Lattice constant c: calculated and measured

delafossite AgTaN2 (R-3m). Calculations give 18.9 Å with DFT-r2SCAN. In the lab it is 18.81 Å (powder).

LiBa4Ga5Se12 (P-421c). Calculations give 6.547 Å with PBE0, 6.402 Å with DFT (LDA), 6.738 Å with vdW-DF2, 6.472 Å with DFT-PBEsol and 6.645 Å with LAK. Measurements give 6.515 Å (93 K, diffraction).

RbErS2 (R-3m). Calculations give 22.55 Å with DFT-PBEsol. In the lab it is 22.802 Å (293 K, diffraction).

HoRu2Si2 (I4/mmm). Calculations give 9.484 Å with DFT-PBEsol. In the lab it is 9.516 Å (diffraction).

high-temperature tetragonal La2CuO4. Calculations give 12.41 Å with DFT (LDA), 13.17 Å with DFT-r2SCAN, 13.05 Å with DFT-PBEsol and 13.17 Å with DFT-PBE. Experiment gives 13.15 Å (tetragonal, tetragonal approximation of orthorhombic structure), 13.18 Å (tetragonal), 13.19 Å (K2NiF4 type, oxygen excess delta, non-superconducting) and 13.093 Å (tetragonal K2NiF4 type).

InP3 (R-3m). Calculations give 10.11 Å with DFT-r2SCAN, 9.818 Å with DFT-PBEsol and 10.18 Å with DFT-PBE. In the lab it is 9.885 Å (X-ray diffraction).

CoSe (P4/nmm). Calculations give 5.272 Å with PBE+D3(BJ). Measurements give 5.275 Å (3 K, neutron powder diffraction).

tetragonal Y2Ge2O7. Calculations give 12.4 Å with DFT-HSE06 and 12.41 Å with DFT-r2SCAN. Measurements give 12.376 Å (295 K, diffraction).

CsGa7 (R-3m). Calculations give 28.84 Å with DFT-PBEsol and 28.95 Å with DFT-r2SCAN. Experiment gives 29.045 Å.

PtHg (P4/mmm). Calculations give 3.874 Å with DFT-PBEsol, 3.894 Å with DFT-HSE06, 3.934 Å with DFT-PBE, 3.841 Å with DFT (LDA) and 3.888 Å with PBE0. In the lab it is 3.825 Å (diffraction).

IrAl3 (P63/mmc). Calculations give 7.736 Å with DFT-PBEsol, 7.745 Å with DFT-r2SCAN and 7.793 Å with DFT-PBE. Measurements give 7.756 Å (Na3As type).

tetragonal CaO2 (I4/mmm). Calculations give 7.111 Å with DFT-PBE. In the lab it is 5.91 Å (C11) and 5.92 Å (C11).

LiBeP (P4/nmm). Calculations give 5.958 Å with DFT-PBEsol and 5.994 Å with DFT-PBE. In the lab it is 6.032 Å (diffraction).

epsilon-NiIn (P6/mmm). Calculations give 4.331 Å with DFT-r2SCAN. In the lab it is 4.34 Å (CoSn type (B35)).

UFe3B2 (P6/mmm). Calculations give 2.798 Å with DFT-PBEsol and 2.807 Å with DFT-r2SCAN. In the lab it is 2.997 Å (CeCo3B2 type) and 3 Å (X-ray diffraction).

Zr5Ge3 (P63/mcm). Calculations give 5.59 Å with r²SCANh, 5.618 Å with DFT-r2SCAN, 5.582 Å with DFT-HSE06, 5.575 Å with PBE0 and 5.552 Å with DFT-PBEsol. Experiment gives 5.594 Å (D8_8), 5.597 Å (Mn5Si3 type), 5.59 Å (D8_8) and 5.613 Å (hexagonal Mn5Si3-type, powder, XRD Rietveld refinement).